Calculated properties

Formula; Space group; Case; Theory; Remark; Result; measured
BaMg₃Se₄; Pm3̄m; -; r²SCAN; -; formation energy from the elements -1.37 eV per atom; -
CdAl₂S₄; R3̄m; -; vdW-DF3-opt2; without LO-TO splitting; top zone-centre optical mode 565 cm-1; CdAl2S4 (I-4): highest zone-centre phonon 449 cm⁻¹ (single crystal, Raman scattering)
Zr₄CO₃; P2/m; -; r²SCAN; -; average DOS within approximately ±0.2 eV of the Fermi level 0.324 states/eV per atom; -
CuAl2-type Zr₂Ni; -; -; HLE17; -; average DOS within approximately ±0.4 eV of the Fermi level 1.170 states/eV per atom; -
CaS₂; Immm; -; PBEsol; -; cell volume per atom 22.5 A^3/atom; -
CsNaMg₂Sb₂; P4mm; -; r²SCAN; -; cell volume per atom 34.7 A^3/atom; -
MgCd2Hg2Te5; Imm2; -; PBEsol; without LO-TO splitting; top zone-centre optical mode 262 cm-1; -
LaMo₂Si₂C; P4/mmm; +0.8% uniaxial strain parallel to [110]; r²SCAN; without LO-TO splitting; top zone-centre optical mode 504 cm-1; -
CoNiAgIr; Pmm2; +1% uniaxial strain along [010], other dimensions held; MS-PBEl; -; "average DOS within approximately ±0.2 eV of the Fermi level 0.857 states/eV per atom; mean magnitude of the group velocity on the Fermi surface 3.262 10⁵ m/s; spin polarization near EF -35.45 %; maximum site-projected spin moment 2.069 μB; E(ε) − E(0) 0.673 meV per atom; uniaxial stress (+ tensile, − compressive) 2.481 GPa"; -
Sc2NiAl; P4/mmm; -; LDA; -; cell volume per atom 16.4 A^3/atom; -
NbV₇Ru₄; Cm; -; r²SCAN; -; K0 245 GPa; -
Rb2HgBr3Cl; Cm; -; RS-DDH; -; theoretical energy band gap 4.31 eV; -
BiTe₃; P4/mmm; -; r²SCAN; -; mean magnitude of the group velocity on the Fermi surface 11.67 10⁵ m/s; -
Ga₂Si₂S₃O₃; P1; -; HLE16; -; "average ε∞ 4.574; n∞ (orientational average) 2.139"; -
Hg₃ZnS₂Te₂; Pmm2; (001) plane strained biaxially by +2.4%; r²SCAN; -; cell volume per atom 29.1 A^3/atom; -
Cd6TiO8; Fm-3m; -; PBEsol; -; "G_VRH 43.84 GPa; Young's modulus (Voigt–Reuss–Hill average) 118.4 GPa; elastic stiffness constant C11 190.3 GPa; elastic stiffness constant C12 103.4 GPa; elastic stiffness constant C44 44.08 GPa"; -
L12-ordered Fe₃Pt; -; (110) plane strained biaxially by +1.2%; PBEsol+DMFT; -; "largest persistent d-electron local moment in the paramagnet 2.291 μB; largest instantaneous d-electron local moment 2.648 μB"; -
MgGeN₂; I4̄2d; -; PBEsol; -; εs 9.3; -
YCoAl₂; Cmcm; -; AM05; -; average DOS within approximately ±0.2 eV of the Fermi level 0.760 states/eV per atom; -
AgCuZnGeTe₄; I4̄; (001) plane strained biaxially by +1.5%; HSE06; doubtful; theoretical energy band gap 0.39 eV; -
ordered Mg₀.₇₅Zn₀.₂₅Te; P4̄3m; (111) plane strained biaxially by +4.5%; WC; -; cell volume per atom 33.5 A^3/atom; -
ScInSSe; R3m; -; r²SCAN; without LO-TO splitting; top zone-centre optical mode 298 cm-1; -
Ca₆HfSe₂S₆; Fm3̄m; -; PBEsol; without LO-TO splitting; top zone-centre optical mode 300 cm-1; -
Ga₂BP₃; P3m1; with the lattice vectors of Ga₂BAs₃; HSE03; -; theoretical energy band gap 1.17 eV; -
InAlAsSb; Pmm2; -; AM05; -; cell volume per atom 28.6 A^3/atom; -
Mg₄As₂O; I4/mmm; -; MACE-MPA-0 (machine-learned potential); -; formation energy from the elements -1.18 eV per atom; -
LiYTe₂; R3̄m; -; LDA (VWN); -; theoretical smallest direct gap 1.995 eV; -
Au2CaGeSe2Te2; C2; -; r²SCAN; doubtful: the cells may differ in a second way, such as a distortion that only some of them made, so their differences needn't come from the stated change; theoretical energy band gap 1.59 eV; -
Nb₃Mo₃RuIr; Pmm2; -; PBEsol; without LO-TO splitting; top zone-centre optical mode 322 cm-1; -
Si2Al3; R-3m; on the lattice of Ga2Al3; LDA; -; average DOS within approximately ±0.2 eV of the Fermi level 0.410 states/eV per atom; -
Cs₂PbCl₂At₂; I4/mmm; -2% uniaxial strain parallel to [110]; r²SCAN; -; average lateral strain 0.570 %; -
CsRb3Ni2O4; Amm2; -; HSE06; -; cell volume per atom 24.2 A^3/atom; -